Computed values

crystal; symmetry; theory; a-axis lattice constant [Å]; observed
RhHf; Pm-3m; r²SCAN; 3.254; a = 3.227 Å (experimental value quoted from Pearson's Handbook)
mercury chromium sulfide; Fd-3m; LDA; 10.029; a = 10.237 Å (spinel)